| Formula | Space group | Case | Method | Remark | Volume [Å³/atom] | experiment |
|---|---|---|---|---|---|---|
| Ca$_2$ZnHgAs$_2$ | Cm, No. 8 | - | r2SCAN | - | 24 | - |
| Mo$_2$IrNi | Pmmm, No. 47 | - | TM | - | 14 | - |
| Ga$_2$Al$_2$AsSb$_3$ | R3m, No. 160 | - | LDA | - | 27 | - |
| TaNbCN | Pmma | - | OFR2 | - | 11 | - |
| Ti2CoAl3 | R-3m | at 2 GPa | EAM (force field) | doubtful: it relaxed to a cell whose proportions differ from the given one's by over 8% | 16 | - |
| ordered PbS$_{0.2}$Te$_{0.8}$ | C2/m, No. 12 | - | r2SCAN | - | 33 | - |
| BaSrMg$_4$As$_4$ | C2/m, No. 12 | - | PET-OMAD-S (machine-learned potential) | - | 26 | - |
| MnCo$_2$Sn$_3$ | Cmmm, No. 65 | +1% biaxial strain in the (100) plane | PET-OMat-S (machine-learned potential) | - | 18 | - |
| HgZnSSe | R3m, No. 160 | -1.5% biaxial strain in the (0001) plane | r2SCAN+SOC | - | 24 | - |
| Zn$_4$SSe$_2$Te | Pmm2, No. 25 | - | r2SCAN+D3(BJ)-ATM | - | 23 | - |
| ordered CdS$_{0.5}$Se$_{0.5}$ | P$\bar{4}$m2, No. 115 | +3% biaxial strain in the (110) plane | Stillinger-Weber (force field) | - | 27 | - |
| BeTe | F-43m | +1.2% biaxial strain in the (110) plane | r2SCAN+D3(BJ) | - | 23 | - |
| InGa3N3As | Cm | +3% biaxial strain in the (010) plane | r2SCAN | - | 15 | - |
| TiZn$_2$Si | P4/mmm, No. 123 | -1% biaxial strain in the (001) plane | PBEsol | - | 14 | - |
| sinoite (disilicon dinitride oxide) | - | +1.6% biaxial strain in the (100) plane | r2SCAN | - | 12 | unstrained Si2N2O (Cmc21): volume 11.82 Å³/atom (diffraction) |
| PtCu3 | Pm-3m | - | r2SCAN | - | 12 | - |
| ordered In0.25Ga0.25Al0.5P0.5Sb0.5 | P2 | - | PET-MAD-S 1.6 (machine-learned potential) | - | 26 | - |
| CuPdSrGe2 | No. 119 | at 8 GPa | PET-OMAD-S (machine-learned potential) | - | 17 | - |
| delafossite palladium cobaltate | - | - | vdW-DF-cx | - | 10 | - |
| chalcopyrite copper gallium diselenide | - | +2.25% biaxial strain in the (110) plane | PBEsol | - | 22 | unstrained CuGaSe2 (I-42d): volume 21.76 Å³/atom (293 K, diffraction) |
| Ti$_3$In | I4/mmm, No. 139 | +1% uniaxial strain along [001] | LDA | - | 17 | - |
| Ga5AlAs2Sb4 | P3m1 | - | r2SCAN50 | - | 26 | - |
| YAlI$_4$ | C2/m, No. 12 | - | LDA | - | 37 | - |
| ordered Ga$_{0.75}$In$_{0.25}$N | R3m, No. 160 | - | PBEsol | - | 12 | - |